Calculated properties

1. Sc5Al3N8 in R-3m, at 8 GPa: r²SCAN unit-cell parameter a 3.045 Å, length of lattice vector c 59.34 Å, calculated density 4.368 g/cc, mean distance to the closest neighbouring atom 2.129 Å, distance from nitrogen to the closest atom in its first coordination shell 2.079 Å, distance from N to its farthest first-shell neighbor 2.194 Å
2. TaWC in P3m1: GGA-PBEsol calculated density 16.15 g/cc, mean distance to the closest neighbouring atom 2.134 Å, unit-cell parameter a 3.072 Å, length of lattice vector c 4.739 Å, mean distance d_avg of the 3 nearest atoms from the W site 2.119 Å
3. K2Na2OCl2 in I4/mmm: GGA-PBEsol cell volume per atom 25.8 Å^3/atom
4. CdHgBr4 in P-4m2, +0.75% biaxial strain in the (001) plane: DFT-LDA energy difference ΔE with respect to the unstrained lattice 0.161 meV atom⁻¹, average of the two in-plane principal stresses (tension taken as positive) 0.126 GPa
5. rock-salt germanium monosulfide in Fm-3m: SevenNet-0 (machine-learned potential) polycrystalline longitudinal elastic wave velocity vl 4.595 km/s, transverse acoustic velocity vT in polycrystalline form 2.495 km/s, Debye temperature from elastic constants 304.2 K
6. CoPtNi2Si4 in Pm, -2% biaxial strain in the (001) plane: SevenNet-l3i5 (machine-learned potential) cell volume per atom 12.6 Å^3/atom
7. MgZn2Se3 in Imm2: GGA-PBEsol CBM effective mass 0.12 m0
8. Hf3ZrO8 in P2/m, at 3 GPa: GGA-PBE unit-cell parameter a 4.842 Å, b 3.226 Å, length of lattice vector c 9.688 Å, calculated density 8.282 g/cc, mean distance to the closest neighbouring atom 2.086 Å, mean distance d_avg of the 6 nearest atoms from the Zr site 2.104 Å
9. Na2CoNiO4 in Pc: r²SCAN magnetic moment 0.88 Bohr magnetons per atom
10. GaAl5N6 in P3m1: PET-OMat-S+D3(BJ) (machine-learned potential) cell volume per atom 10.6 Å^3/atom
11. Mg2Mn3AlS8 in R-3m: vdW-DF-cx (remark: doubtful) density of states within about 0.4 eV of the Fermi energy 0.587 states/eV per atom, spin polarization near the Fermi level -68.84 %
12. Pb2SnTiO6 in Pmm2: MACE-MPA-0 (machine-learned potential) lowest ω_opt(Γ) (< 0 if imaginary) 42.04 cm⁻¹
13. RuCo2Si6 in P-3m1: MACE-MPA-0 (machine-learned potential) elastic constant C44 46.84 GPa
14. BaSb2 in Cmmm: PET-OMat-S (machine-learned potential) energy relative to the P21/m phase 80.16 meV atom⁻¹
15. WMoSe4 in Pmmn: HSE06+D3(BJ)-ATM calculated bandgap 1.27 eV; vs measured: Mo0.5W0.5Se2 (monolayer, P63/mmc): optical gap = 1.57 eV (monolayer, 300 K, photoluminescence)
16. Fe2Co3Ni3 in Pmmm: EAM (force field) lowest ω_opt(Γ) (< 0 if imaginary) 146.7 cm⁻¹
17. Na6VWO8 in P2: GGA-PBEsol mean distance d_avg of the 6 nearest atoms from the V site 1.992 Å
18. silica in Pna21, -3% uniaxial strain along [001]: Tersoff (force field) cell volume per atom 15.6 Å^3/atom; vs measured: unstrained SiO2 (P3221): volume = 12.55 Å³/atom (diffraction)
19. In2PN in P-4m2: GGA-PBEsol lowest ω_opt(Γ) (< 0 if imaginary) 80.32 cm⁻¹
20. InGaAsBi in R3m: DFT-LDA lowest ω_opt(Γ) (< 0 if imaginary) 35.68 cm⁻¹
21. TaGaP in P-62m, +1.5% uniaxial strain along [0001]: GGA-PBE cell volume per atom 16.0 Å^3/atom
22. CrFePtNi in P4mm, on the lattice of MoFePtNi: GGA-PBE density of states within about 0.2 eV of the Fermi energy 1.042 states/eV per atom, average Fermi velocity 2.628 10⁵ m/s, spin polarization near the Fermi level -8.37 %, maximum local spin moment 2.988 μB
23. ScTaO2S2 in R-3m: GGA-PBEsol (remark: doubtful: the gap is so narrow that the bands may be crossed or inverted) calculated bandgap 0.12 eV
24. In2Ga4As5Sb in P3m1, +2% uniaxial strain along [11-20]: r²SCAN cell volume per atom 25.9 Å^3/atom
25. Cd5HgTe6 in P-3m1: MACE-MPA-0 (machine-learned potential) (remark: without LO-TO splitting) ω_max(Γ) 96 cm⁻¹
26. Ba2CrAlO5 in Imma: PBE+U maximum local spin moment 2.930 μB
27. VMoS2Se2 in P-6m2: DFT-LDA magnetic moment 0.06 Bohr magnetons per atom
28. In3GaP2As2 in Cm, +1.5% biaxial strain in the (001) plane: GGA-PBEsol energy difference ΔE with respect to the unstrained lattice 3.363 meV atom⁻¹, average of the two in-plane principal stresses (tension taken as positive) 1.503 GPa
29. zinc-blende ZnSe in F-43m, -1% biaxial strain in the (111) plane: GW (G0W0@LDA) calculated minimum direct band gap 1.858 eV; vs measured: unstrained ZnSe (zincblende, F-43m): band gap = 2.67 eV
30. TiBi2S6 in Fdd2, +0.75% biaxial strain in the (001) plane: GGA-PBE distance from Bi to its farthest first-shell neighbor 2.716 Å, lattice strain perpendicular to the (001) planes -0.216 %
31. InGa3P4 in R3m, +0.8% biaxial strain in the (11-20) plane: r²SCAN+rVV10 calculated minimum direct band gap 1.373 eV
32. RuCoAs in P4/nmm: GGA-PBE magnetic moment 0.53 Bohr magnetons per atom